| compound | symmetry | system | method | remark | volume [Å³/atom] | experiment |
|---|---|---|---|---|---|---|
| Ti6CN5 | C2/m | +1% isotropic strain within the (100) plane | MACE-MPA-0 (machine-learned potential) | - | 9.7 | - |
| ZnN4H8Br2 | C2/m | +2% isotropic strain within the (001) plane | PET-MAD-S 1.6 (machine-learned potential) | - | 10.8 | - |
| HfTi4N5 | R-3m | +2% isotropic strain within the (0001) plane | PET-OMAD-S (machine-learned potential) | - | 9.9 | - |
| As3Se2S | P-3m1 | P = 15 GPa | PBEsol | - | 17.0 | - |
| Sn2WCrS8 | Pmm2 | - | PBEsol | doubtful: the cells may differ in a second way, such as a distortion that only some of them made, so their differences needn't come from the stated change | 19.5 | - |
| LiZrZn2 | Fm-3m | at 2 GPa | PBEsol | - | 15.6 | - |
| Mg2CdZnSe4 | Pm | -2% axial strain in the [100] direction | revPBE | - | 27.3 | - |
| Ba2F3Cl | R3m | - | SevenNet-0 (machine-learned potential) | - | 25.0 | - |
| Ca2NiGaGe2 | Pnnm | - | PBE | - | 21.0 | - |
| TiV2NbO8 | Pm | -2% biaxial strain in the (010) plane | PBEsol | - | 16.3 | - |
| 2H-SiC | P63mc | -1% uniaxial strain along [0001] | PBE | - | 10.4 | unstrained SiC (P63mc): volume 10.34 Å³/atom (diffraction) |
| Cd8S4Se3Te | Pm | +2% axial strain in the [001] direction | MACE-MPA-0+D3(BJ) (machine-learned potential) | - | 27.9 | - |
| WMo3S8 | P-6m2 | - | GFN1-xTB (tight binding) | doubtful: it relaxed to a cell whose proportions differ from the given one's by over 8% | 17.6 | - |
| CaPbHfTiO6 | Pm | P = 6 GPa | PBEsol | - | 12.3 | - |
| KLaSn2O6 | I-42m | -0.75% isotropic strain within the (001) plane | PBEsol | - | 13.1 | - |
| Ag2CeAs2 | P-3m1 | -0.5% biaxial strain in the (10-10) plane | PET-OMat-S+D3(BJ) (machine-learned potential) | - | 21.1 | - |
| Bi2FeAlO6 | R3 | +1% axial strain in the [0001] direction | MACE-MPA-0 (machine-learned potential) | - | 12.5 | - |
| Zr2WMoN4 | Cm | +1% biaxial strain in the (001) plane | PBEsol | - | 11.1 | - |
| LaGaTe2H2 | Pmm2 | - | PET-MAD-S 1.6 (machine-learned potential) | - | 22.3 | - |
| CoNi2RhAl4 | Imma | - | PBEsol | - | 12.1 | - |
| Mg3ZnO4 | R-3m | +1% axial strain in the [11-20] direction | MACE-MPA-0 (machine-learned potential) | - | 9.8 | - |
| PdPt2 | Immm | - | PBEsol | - | 14.8 | - |
| BaHfZn2 | P4/mmm | -2% axial strain in the [110] direction | PBE | - | 24.1 | - |
| Ti4GeSi7 | C2 | -3.6% axial strain in the [010] direction | PET-MAD-S 1.6 (machine-learned potential) | - | 13.7 | - |
| GeTe | F-43m | - | r2SCAN | - | 37.5 | GeTe (Fm-3m): volume 27.16 Å³/atom (diffraction) |
| Ba2RuNbO6 | P4/mmm | -1.5% isotropic strain within the (110) plane | PBEsol | - | 12.9 | - |
| W2MoN3 | Imm2 | Imm2 ordered phase, 42% dissimilar pairs | PBEsol | - | 10.0 | - |
| ThPdSn | F-43m | - | r2SCAN | - | 26.0 | - |
| NbVO5 | Cm | -1.5% isotropic strain within the (001) plane | PBE | - | 13.3 | - |
| SnSi2 | P3m1 | - | GFN1-xTB (tight binding) | - | 25.1 | - |
| Mo4SSe6Te | Pm | +1.5% axial strain in the [010] direction | LDA | - | 20.0 | - |
| Na2MnZnP2 | P-4m2 | - | SevenNet-0 (machine-learned potential) | - | 18.6 | - |